Calculated properties

[rev-vdW-DF2] bunsenite (nickel monoxide), +1.5% biaxial strain in (001), no Poisson relaxation (remark: not the ground state): electronic DOS in a window of about ±0.2 eV centered on the Fermi energy = 0.808 states/eV per atom, average electron speed at the Fermi level = 3.243 10⁵ m/s, spin polarization ratio near the Fermi energy = -12.20 %, largest atomic spin magnetic moment = 1.210 μB, E(ε) − E(0) = 3.755 meV atom⁻¹, half-trace of the in-plane stress tensor (compression negative) = 4.890 GPa; vs measured: unstrained NiO (rocksalt (cubic), antiferromagnetic, Fm-3m): ordered moment 1.77 μB (for Ni)
[PBE+U] Hf1 La2 O6 Pb1 in R-3: c13 = 38.54 GPa, c33 = 119.4 GPa, c44 = 37.79 GPa, Poisson's ratio (Hill) = 0.288, longitudinal wave speed cL in a polycrystal = 4.415 km s⁻¹, polycrystalline shear wave velocity = 2.407 km s⁻¹
[CHGNet 0.3.0 (machine-learned potential)] cubic lead hafnate (remark: without LO-TO splitting): maximum zone-center phonon frequency (no LO-TO splitting) = 529 1/cm
[LDA+SOC] molybdenum monocarbide in F-43m, cell parameters taken from TaC: electronic DOS in a window of about ±0.2 eV centered on the Fermi energy = 0.687 states/eV per atom
[DFT (PBE)] As2 Ba1 Pd1 Zn1 in C2/m, +2.4% isotropic strain within the (001) plane: unit cell dimension a = 13.33 Å, cell length b = 4.398 Å, lattice constant c = 8.552 Å, ρ = 6.493 g/cm3, mean nearest-neighbor separation = 2.739 Å, minimum first-shell coordination distance d_min of As = 2.530 Å
[DFT (PBEsol)] Au2 Ti1 in I4/mmm, +1.6% isotropic strain within the (001) plane: electronic DOS in a window of about ±0.2 eV centered on the Fermi energy = 0.609 states/eV per atom, average electron speed at the Fermi level = 1.919 10⁵ m/s, spin polarization ratio near the Fermi energy = 35.03 %, largest atomic spin magnetic moment = 0.209 μB, E(ε) − E(0) = 6.837 meV atom⁻¹, half-trace of the in-plane stress tensor (compression negative) = 4.288 GPa
[PET-OMat-S (machine-learned potential)] C14 TiCr2 in P63/mmc: E_form = -0.09 eV atom⁻¹
[DFT (r2SCAN)] WV3O8 in C2/m: electronic DOS in a window of about ±0.4 eV centered on the Fermi energy = 0.364 states/eV per atom, spin polarization ratio near the Fermi energy = 97.60 %, largest atomic spin magnetic moment = 1.623 μB
[DFT (r2SCAN)] hexagonal palladium silicide, ε_[1-100] = +2.4%, uniaxial: electronic DOS in a window of about ±0.2 eV centered on the Fermi energy = 0.201 states/eV per atom, E(ε) − E(0) = 2.340 meV atom⁻¹, uniaxial stress (+ tensile, − compressive) = 2.330 GPa
[DFT (LDA)] Al4Se3S in P3m1, -1.5% biaxial strain in the (0001) plane, other dimensions held: E(ε) − E(0) = 4.470 meV atom⁻¹, half-trace of the in-plane stress tensor (compression negative) = -2.064 GPa
[DFT (LDA)] hafnium titanate in I-4m2, +2.4% biaxial strain in (001), no Poisson relaxation: calculated minimum direct band gap = 2.362 eV
[CHGNet 0.3.0 (machine-learned potential)] Hf1 Nb1 O4 in R-3m, ε_[0001] = +1.2%, uniaxial: E(ε) − E(0) = 0.913 meV atom⁻¹, uniaxial stress (+ tensile, − compressive) = 1.989 GPa
[DFT (PBE)] Hg1 K1 O2 Rb1 in I4mm, ε_[001] = -2.4%, uniaxial: E(ε) − E(0) = 2.938 meV atom⁻¹, uniaxial stress (+ tensile, − compressive) = -1.625 GPa
[DFT (r2SCAN)] alpha-ZrSi in Pnma: electronic DOS in a window of about ±0.2 eV centered on the Fermi energy = 0.240 states/eV per atom
[DFT (PBEsol)] C2 Si1 Ti1 in P6_3mc, cell parameters taken from HfSiC2 (remark: doubtful): total (electronic + ionic) dielectric constant = 20.8
[DFT (PBE)] Bi1 Cl1 Mg2 in R3m: E_form = -0.57 eV atom⁻¹
[DFT (PBEsol)] K1 La1 Mg2 O4 in P4/mmm, -1.5% isotropic strain within the (001) plane: me* = 0.35 m_e
[GFN1-xTB (tight binding)] wurtzite GaAs in P63mc, +3.6% uniaxial strain along [0001], other dimensions held (remark: without LO-TO splitting): maximum zone-center phonon frequency (no LO-TO splitting) = 208 1/cm; vs measured: GaAs (P63mc): highest zone-centre phonon 267 cm⁻¹ (nanostructure, Raman scattering at room temperature)
[DFT (PBE)] Al1 C4 Si1 Ti6 in P-6m2, +1% isotropic strain within the (0001) plane: unit cell dimension a = 3.108 Å, lattice constant c = 18.08 Å, ρ = 4.284 g/cm3, mean nearest-neighbor separation = 2.230 Å, minimum first-shell coordination distance d_min of Al = 2.901 Å, longest Al bond length in the first coordination shell = 3.108 Å; vs measured: unstrained Ti3Si0.5Al0.5C2 (alloy, P63/mmc): density 4.35 g/cm³ (polycrystal, 298 K)
[PET-OMAD-S (machine-learned potential)] As1 Cu4 P3 Zn4 in P-43m, +1.5% isotropic strain within the (001) plane: E(ε) − E(0) = 1.290 meV atom⁻¹, half-trace of the in-plane stress tensor (compression negative) = 0.919 GPa
[DFT (PBEsol)] WAl4 in I4/m, +2.4% biaxial strain in the (100) plane (remark: doubtful: the cells may differ in a second way, such as a distortion that only some of them made, so their differences needn't come from the stated change): electronic DOS in a window of about ±0.2 eV centered on the Fermi energy = 0.368 states/eV per atom
[DFT (r2SCAN)] Bi1 Tl1 in Pm-3m, pressure: 0.5 GPa: cell volume per atom = 30.6 A^3/atom
[DFT (PBE)] MgZnO2 in P-4m2, +2% biaxial strain in the (001) plane, other dimensions held (remark: without LO-TO splitting): maximum zone-center phonon frequency (no LO-TO splitting) = 482 1/cm
[PBE0@PBE] O2 Pb1 Se1 Zr1 in P4mm, -1% isotropic strain within the (100) plane: calculated VBM–CBM gap = 3.61 eV